| crystal | symmetry | system | method | remark | result | measured |
|---|---|---|---|---|---|---|
| trigonal Ta2NbC3 | P-3m1, no. 164 | (10-10) surface plane, 5.4 Å film | PBE | - | work function Φ 3.97 eV | - |
| monoclinic Sb4Se3Te3 | C2/m, no. 12 | 2D sheet, 2 layers | HSE06@PBE | - | E_vac − E_CBM 4.46 eV | - |
| tetragonal CaMnFeP2 | I-4m2, no. 119 | (100) surface plane, 3.8 Å film | PBEsol | doubtful | work function Φ 4.04 eV | - |
| KMgAs | P4/nmm | (100) surface, 4.6 Å film | PBE | - | γ_surf 0.40 J/m^2 | - |
| monoclinic In3AlGa2S3Se3 | Cm, no. 8 | 2D sheet, 3 layers | PBE0@PBE | doubtful: differences from other cells or methods may come from unequal k-meshes, smearings or other settings | calculated minimum direct band gap 2.231 eV | - |
| hexagonal MoC | P63/mmc, no. 194 | (10-10) surface plane, 10.0 Å film | PBE | doubtful: it includes the strain energy of another functional's geometry | γ_surf 2.16 J/m^2 | - |
| cubic Hf3N4 | I-43d | neutral N interstitial, 28-atom cell | r2SCAN | - | net spin magnetic moment per cell 1 Bohr magnetons; largest single-site spin moment (m_max) 0.244 Bohr magnetons | - |
| Si7Ge4Sn3 | Cm | - | GFN1-xTB (tight binding) | - | average volume per atom 24.5 A^3/atom | - |
| orthorhombic HfZrO4 | Pmmn, no. 59 | (100) surface plane, 3.6 Å film | PBE | - | ionization potential 6.31 eV | - |
| triclinic Bi2Sb2Se3Te3 | P-1, no. 2 | neutral Bi on the Te site (3-fold site), 30-atom cell | PBE+D3(BJ) | - | mean radial shift ⟨Δr⟩ of the defect's first neighbours (negative if inward) -0.074 Å; largest host-atom relaxation distance 0.114 Å | - |
| monoclinic YAl3N4 | Cm, no. 8 | (010) surface plane, 4.9 Å film | PBE | - | E_vac − E_CBM 2.81 eV | - |
| SnGeSb4Se8 | - | 2D sheet | PBE | - | ionization potential 5.10 eV | - |
| tetragonal PrAg2Si2 | I4/mmm, no. 139 | (100) surface plane, 4.2 Å film | r2SCAN | doubtful: it includes the strain energy of another functional's geometry | γ_surf 1.31 J/m^2 | - |
| orthorhombic CsKS3 | Cmc21, no. 36 | - | HSE06@PBE | - | calculated E_g 2.48 eV | - |
| trigonal W4S7Te | P3m1, no. 156 | substitutional Sc on the W site (site 4 of 4), 1 in 12 | PBEsol | doubtful: it includes the strain energy of another functional's geometry | ΔE_sub -0.24 eV | - |
| triclinic Fe3Al2Si3 | P-1, no. 2 | (100) surface plane, 8.4 Å film | PBEsol | - | net magnetic moment μ 0.22 μB per atom | - |
| GaGeTe | R-3m | - | HSE06 | - | calculated E_g 0.69 eV | - |
| B31 NiSi | - | (100) surface plane, 10.2 Å film | PBE | - | work function Φ 4.69 eV | NiSi (Pnma): work function = 4.82 eV |
| α-PbF2 | Pnma, no. 62 | substitutional Bi on the Pb site, 1 in 8 | PET-OMat-S (machine-learned potential) | - | ΔE_sub 1.94 eV | - |
| monoclinic ZrSSe | C2/m, no. 12 | 2D sheet, 1 layer | rev-vdW-DF2 | - | ionization potential 6.05 eV | - |
| triclinic PdPt3Al3Ge | P1, no. 1 | - | MACE-MPA-0 (machine-learned potential) | - | bulk modulus 156 GPa | - |
| orthorhombic RuAsN | Pmn21, no. 31 | (100) surface plane, 8.5 Å film | PBEsol | - | calculated E_g 0.00 eV | - |
| triclinic Sn6Ge5Si | P1, no. 1 | - | rev-vdW-DF2 | - | DOS near E_F (about ±0.4 eV) 0.101 states/eV per atom | - |
| triclinic GaAlAs2 | P1, no. 1 | neutral Al-site vacancy (site 2 of 3), 24-atom cell, from the pure elements | revPBE+D3(BJ) | doubtful: it includes the strain energy of another functional's geometry | ΔE_f 3.89 eV | - |
| tetragonal Na2CdSnS4 | I-42m, no. 121 | (001) surface plane, 9.9 Å film | HSE06@PBE | - | ionization potential 6.79 eV | - |
| Ni2GeSi | Pmc21 | (010) surface, 11.2 Å film | r2SCAN | - | work function Φ 4.42 eV | - |
| alpha-LiBi | - | substitutional Zn on the Li site, 6.25% Zn | r2SCAN | - | unit-cell edge length a 3.363 Å; unit cell dimension c 4.183 Å; mean dopant-site bond length (CN = 12) 3.226 Å; per-atom volume change ΔV/V_0 0.042 % | - |
| CsCl-type CsAu | Pm-3m, no. 221 | - | PBE | - | average volume per atom 41.8 A^3/atom | volume = 38.71 Å³/atom (diffraction) |
| InGaAlSb3 | Pm | - | PBEsol | - | ΔH_f -0.09 eV atom⁻¹ | - |
| HfTiSi4 | P2/c | (001) surface, 9.1 Å film | PBE | - | mean nearest-neighbour (NN) spacing 2.530 Å; film thickness (nucleus to nucleus) 7.933 Å; separation of the closest pair of atoms 2.407 Å | - |
| ZrTiO4 | P21 | - | MACE-MPA-0+D3(BJ) (machine-learned potential) | - | average volume per atom 10.8 A^3/atom | - |
| pyrite-type NiAs2 | - | neutral Ni-site vacancy, 24-atom cell | PBEsol | - | DOS near E_F (about ±0.4 eV) 0.430 states/eV per atom | - |